Computed values

In experiments on Si (Fd-3m), the volume is 20.02 Å³/atom (298 K, diffraction). DFT (r2SCAN) gives c-Si an atomic volume of 20 Å3/atom. hybrid DFT (HSE06) gives Au2MnZrSe4 in Fmm2 an atomic volume of 27 Å3/atom. PET-OMat-S (machine-learned potential) gives TiSi3C4 in P3m1 (+2.4% axial strain in the [1-100] direction) an atomic volume of 11 Å3/atom. rSCAN gives Cu2Au in Immm an atomic volume of 14 Å3/atom. hybrid DFT (HSE06) predicts that TaSiP2 in Amm2 has an atomic volume of 16 Å3/atom. DFT (PBEsol) predicts that TaWVC3 in R3 has an atomic volume of 10 Å3/atom. CHGNet 0.3.0 (machine-learned potential) gives ZnHfO3 in R3c (-0.75% axial strain in the [1-100] direction) an atomic volume of 12 Å3/atom. HISS gives ordered Ta0.2Nb0.8N in P-6m2 an atomic volume of 11 Å3/atom.